First-principles data

Ni3Pd (I4/mmm) was studied in r²SCAN, where its calculated band gap equals 0.00 eV.

Within vdW-DF2, distrontium divanadate (Sr2V2O7) (C2/m, no. 12) is found to have a calculated band gap of 2.99 eV. In the lab, Sr2V2O7 (P-1) shows a band gap of 2.97 eV (powder, UV-visible absorption edge).

Within HSE06, SrGeP (P4/nmm, no. 129) is found to have a calculated band gap of 0.00 eV.

Within HSE06, LuAgO (P4/nmm, no. 129) is found to have a calculated band gap of 0.00 eV.